Calculated properties

Calculations on trilead tetraoxide (Pbam, #55) with DD-r2SCANH yield a calculated largest gap near EF of 2.542 eV and a calculated HOMO-LUMO gap of 2.542 eV. Experiment gives Pb3O4 (red lead, P42/mbc) a band gap of 2.14 eV.
Calculations on Cu_Zn in ZnBe₃Se₄ (P4̄3m, #215) (1 in 8) with HSE12 (remark: doubtful: the k-mesh, or the interpolation on it, may be too coarse) yield a calculated largest gap near EF of 2.746 eV.
Calculations on neutral Te_Ga (site 6 of 8) in ordered GaTe₀.₁₂₅Se₀.₆₂₅S₀.₂₅ (P1, #1) (32-atom cell) with r2SCAN+D4 yield a calculated largest gap near EF of 0.402 eV and a calculated HOMO-LUMO gap of 0.402 eV.
Calculations on neutral V_O (next to 1 Ge) in AlLaGeO₅ (C2/c, #15) (48-atom cell) with SCAN+rVV10 yield a calculated largest gap near EF of 3.794 eV and a calculated HOMO-LUMO gap of 3.794 eV.
Calculations on Bi₂S₃O₁₂ (C2/c, #15) with HSE06 yield a calculated largest gap near EF of 6.022 eV and a calculated HOMO-LUMO gap of 6.022 eV.
With LDA, we obtain for ordered Mg₀.₅Zn₁.₅SiO₄ (Imm2, #44) a calculated largest gap near EF of 2.475 eV and a calculated HOMO-LUMO gap of 2.475 eV.
Calculations on neutral Oᵢ in ZrBi₂CaO₆ (R3, #146) (30-atom cell) with HSE06 yield a calculated largest gap near EF of 4.051 eV and a calculated HOMO-LUMO gap of 4.051 eV.
With r2SCAN, we obtain for Ag_Si in silicon(IV) oxide (Im3̄m, #229) (1 in 8) a calculated largest gap near EF of 4.536 eV and a calculated HOMO-LUMO gap of 0.000 eV. Measurements on undoped SiO2 (quartz, P3121) find a band gap of 9.0 eV (approximate).
Calculations on Ge_Ga in GaPbBO₄ (Pnma, #62) (1 in 4) with HSE06 yield a calculated largest gap near EF of 3.106 eV and a calculated HOMO-LUMO gap of 0.000 eV.
With HSE06+D3(BJ), we obtain for I_Se (site 1 of 4) in Sn₂TiS₂Se₄ (Cm, #8) (1 in 12) a calculated largest gap near EF of 0.493 eV and a calculated HOMO-LUMO gap of 0.000 eV.
Calculations on Te_Se in ordered Mg₀.₅Cd₀.₂₅Hg₀.₂₅Se (I4̄2m, #121) (1 in 16) with r2SCAN+D3(BJ)-ATM yield a calculated largest gap near EF of 1.379 eV and a calculated HOMO-LUMO gap of 1.379 eV.
Calculations on Te_Se (site 1 of 2) in ordered PbS₀.₆₂₅Se₀.₃₇₅ (P2/m, #10) (1 in 6) with HSE12 yield a calculated largest gap near EF of 0.946 eV and a calculated HOMO-LUMO gap of 0.946 eV.
Calculations on Tl_Ga in Al₃GaIn₂As₆ (P1, #1) (1 in 4) with r2SCAN yield a calculated largest gap near EF of 1.076 eV and a calculated HOMO-LUMO gap of 1.076 eV.
With r2SCAN0, we obtain for Cl substituting for S (site 3 of 3) in Y3NiAlS7 (P63) (1 in 14) (remark: doubtful) a calculated largest gap near EF of 2.515 eV.
Calculations on Al₅GaN₆ (Amm2, #38) with sX-LDA yield a calculated largest gap near EF of 3.746 eV and a calculated HOMO-LUMO gap of 3.746 eV.
With r2SCAN, we obtain for a neutral Sc-on-La antisite in LaScO3 (P21/m) (30-atom cell) a calculated largest gap near EF of 4.194 eV and a calculated HOMO-LUMO gap of 4.194 eV. Experimentally, undoped LaScO3 (Pnma) has a band gap of 6.0 eV (onset of optical conductivity).
Calculations on S_P in Al₃CuP₂Se₂ (P4̄m2, #115) (1 in 8) with RS-DDH yield a calculated largest gap near EF of 1.334 eV and a calculated HOMO-LUMO gap of 0.000 eV.
Calculations on Ga5AlAs5Sb (Cm) with HSE06 yield a calculated largest gap near EF of 1.259 eV and a calculated HOMO-LUMO gap of 1.259 eV.
Calculations on Li_Ge (next to 3 Te) in GeSb₂SeTe₃ (Cm, #8) (1 in 6) with HSE06 yield a calculated largest gap near EF of 0.342 eV and a calculated HOMO-LUMO gap of 0.000 eV.
With HSE06, we obtain for Ti_Mg in magnesium aluminium oxide spinel (1 in 8) a calculated largest gap near EF of 5.172 eV, a calculated HOMO-LUMO gap of 1.940 eV, a net magnetic moment of the simulation cell (spin only) of 2 Bohr magnetons and a highest spin moment of any atom of 1.438 Bohr magnetons.
Calculations on Se substituting for Br in C2NH8Br (P21/m) (1 in 4) with LDA yield a calculated largest gap near EF of 3.904 eV and a calculated HOMO-LUMO gap of 0.000 eV.
With HSE06, we obtain for CuCd2GaS4 (Cm) a calculated largest gap near EF of 1.171 eV and a calculated HOMO-LUMO gap of 1.171 eV.
With PBEsol, we obtain for neutral Pb_Co in Co₂PbF₆ (P3̄1m, #162) (27-atom cell) a calculated largest gap near EF of 0.913 eV.
Calculations on SrCa2WN4 (Pmn21) with M05-2X yield a calculated largest gap near EF of 6.128 eV and a calculated HOMO-LUMO gap of 6.128 eV.